{"formula": "Co1 Mn2 Ni1", "sg": "P2/m", "case": "(001)-plane biaxial strain: +1.2%", "xc": "MEAM (force field)", "volume [Å³ per atom]": 11.8}
{"formula": "ordered Sc0.5Al0.5N", "sg": "R-3m", "xc": "PW91", "volume [Å³ per atom]": 9.9}
{"formula": "Ge1 N4 Si1 Zn2", "sg": "Pc", "case": "(001)-plane biaxial strain: -1%", "xc": "PBEsol", "volume [Å³ per atom]": 10.7}
{"formula": "hcp iridium", "measured": "Ir (Fm-3m): volume = 14.15 Å³/atom (diffraction)", "xc": "GFN1-xTB (tight binding)", "volume [Å³ per atom]": 15.4}
{"formula": "Ga1 S3 Sc1", "sg": "P3m1", "xc": "r2SCAN+rVV10", "volume [Å³ per atom]": 21.4}
{"formula": "Co3 Mn1 Pt2", "sg": "P4/mmm", "xc": "PET-OMat-S (machine-learned potential)", "volume [Å³ per atom]": 12.8}
{"formula": "HgTe", "sg": "P3221", "case": "+2.25% biaxial strain in the (0001) plane", "measured": "unstrained HgTe (F-43m): volume = 33.85 Å³/atom (diffraction)", "xc": "PET-MAD-S 1.6 (machine-learned potential)", "volume [Å³ per atom]": 34.3}
{"formula": "titanium(IV) oxide", "sg": "P3_121", "case": "under uniaxial strain of +1% in the [0001] direction", "measured": "unstrained TiO2 (P42/mnm): volume = 10.41 Å³/atom (diffraction)", "xc": "WC", "volume [Å³ per atom]": 19.5}
{"formula": "Nb1 O5 W1", "sg": "Amm2", "xc": "PBEsol", "volume [Å³ per atom]": 13.5}
{"formula": "Hf1 S1 Se1", "sg": "P3m1", "xc": "PET-OMAD-S+D3(BJ) (machine-learned potential)", "volume [Å³ per atom]": 21.4}
{"formula": "As3 Ga2 In1", "sg": "Cmc2_1", "xc": "PBEsol", "volume [Å³ per atom]": 24.4}
{"formula": "perovskite potassium zinc trifluoride", "sg": "Pm-3m", "measured": "volume = 13.29 Å³/atom (diffraction)", "xc": "PET-OMat-S (machine-learned potential)", "volume [Å³ per atom]": 14.1}
{"formula": "copper diiodide", "sg": "P4_2/nmc", "xc": "LDA", "volume [Å³ per atom]": 30.6}
{"formula": "Ga3 Se2 Te1", "sg": "Cm", "xc": "MACE-MPA-0+D3(BJ) (machine-learned potential)", "volume [Å³ per atom]": 26.0}
{"formula": "Au2CuSn3", "sg": "P63/mmc", "case": "-0.75% biaxial strain in the (0001) plane", "xc": "r2SCAN", "volume [Å³ per atom]": 21.3}
{"formula": "ordered Cd0.5Hg0.5S", "sg": "R3m", "xc": "PBE+D3(BJ)", "volume [Å³ per atom]": 25.6}
{"formula": "CaPb3", "sg": "Pm-3m", "measured": "volume = 29.25 Å³/atom (diffraction)", "xc": "r2SCAN", "volume [Å³ per atom]": 29.7}
{"formula": "Al1 B3 N4", "sg": "Imm2", "xc": "MACE-MPA-0+D3(BJ) (machine-learned potential)", "volume [Å³ per atom]": 9.4}
{"formula": "Al1 B7 N8", "sg": "Pmm2", "xc": "r2SCAN+D3(BJ)", "volume [Å³ per atom]": 9.6}
{"formula": "lithium gallium disulfide", "sg": "Pmmm", "measured": "LiGaS2 (Pna21): volume = 19.90 Å³/atom (diffraction)", "xc": "PBE", "volume [Å³ per atom]": 22.5}
{"formula": "CaMgAsBr", "sg": "Pmm2", "xc": "MS2", "volume [Å³ per atom]": 32.7}
{"formula": "C2 Ge2 Si3 Sn1", "sg": "Cmm2", "xc": "GFN1-xTB (tight binding)", "volume [Å³ per atom]": 16.3}
{"formula": "ZnBi2O6", "sg": "P42/mnm", "case": "+3% biaxial strain in the (001) plane", "xc": "PBE", "volume [Å³ per atom]": 14.0}
{"formula": "Ge2 Ta1 Ti1", "sg": "Pmm2", "case": "(100)-plane biaxial strain: -2%", "xc": "PBEsol", "volume [Å³ per atom]": 15.9}